DFT results

LuOBr in P4/nmm; HSEsol; computed least direct gap: 5.52 eV; density: 7.56 g/cm³; energy above competing phases: 13 meV/atom
magnesium cadmium arsenide Mg₂CdAs₂ in Cm; HSE06; computed least direct gap: 0.97 eV
ordered Hf₀.₇₅Zr₀.₂₅ in R3m; r2SCAN; net moment: 0.0 μB/atom
lead nickel tungsten oxide Pb₂NiWO₆ in R3; r2SCAN+U; largest atomic moment: 1.72 μB; magnetisation: 0.00 T; lead of parallel spins over the best other order: -10 meV per magnetic atom
Fe2VAl in I4/mmm; r2SCAN; density: 6.95 g/cm³; energy above competing phases: 28 meV/atom; cohesive energy: 4.63 eV/atom
SbAsP₂Se₆ in Cm, spin polarization neglected; vdW-DF-cx; density: 5.21 g/cm³
Na₃BS₃ in C2/c; PBE; shear modulus: 12.5 GPa; Young's modulus: 30 GPa
K2BiBr6 in P21/c; r2SCAN+rVV10; largest atomic moment: 0.09 μB; magnetisation: 0.00 T
cesium magnesium manganese arsenide CsMg₂Mn₂As₃ in P4mm, double counting: following, kelvin: 600; PBEsol+DMFT at 600 K; magnetic ions' share of the states at the poorer edge of the gap by DMFT, taken as 0 if there is no gap or a wide band sets it: 10 %
NaNO2 in C2/c; r2SCAN; bulk modulus: 29 GPa; vs observed: NaNO2 (Imm2): bulk modulus 21.9 GPa (single crystal, diamond-anvil single-crystal XRD)
Th₃Rh₃Bi₄ intermetallic in I4̄3d; PBE; volume: 25 Å³/atom
gold phosphide AuP₂ in C2/c; r2SCAN; energy of formation: -0.1 eV/atom
La₃Pt₂Sn₃ intermetallic in P6̄2m; r2SCAN; computed band gap: 0.0 eV
aluminum titanium oxide Al₂Ti₂O₇ in Cm; r2SCAN; density: 3.77 g/cm³; energy above competing phases: 43 meV/atom; cohesive energy: 6.59 eV/atom
K₂Cd(SeO₃)₂ in R3̄m; HSE06; volume: 16 Å³/atom; vs observed: volume 16.14 Å³/atom (298 K, diffraction)
iron vanadium oxide FeVO₃ in R3̄; r2SCAN; volume: 10 Å³/atom
radium barium antimonide RaBa₂Sb₂ in P3̄m1, temperature: 300, doping: 20; a constant relaxation time in r2SCAN with spin-orbit coupling; Seebeck coefficient with 10²⁰ electrons per cm³ at 300 K from the bands alone: -85 μV/K; Seebeck coefficient with 10²⁰ holes per cm³ at 300 K from the bands alone: 84 μV/K
barium indium phosphide Ba₃In₂P₄ in C2/c; r2SCAN+rVV10; net moment: 0.0 μB/atom
Y3Cu3Sb4 in I-43d; r2SCAN; volume: 22 Å³/atom
TaON in Pmn2₁; r2SCAN; net moment: 0.0 μB/atom
zirconium aluminum silicide Zr₂Al₃Si in P6₃/mmc; r2SCAN; net moment: 0.0 μB/atom
manganese palladium fluoride Mn₃Pd₂F₁₀ in P2₁/c; r2SCAN+U; energy of formation: -2.3 eV/atom
rubidium platinum fluoride Rb₂PtF₆ in P3̄m1; r2SCAN+rVV10; shear modulus: 18 GPa; Young's modulus: 46 GPa
sodium magnesium niobium oxide Na₃MgNbO₅ in P1̄, spin polarization neglected; r2SCAN; volume: 11 Å³/atom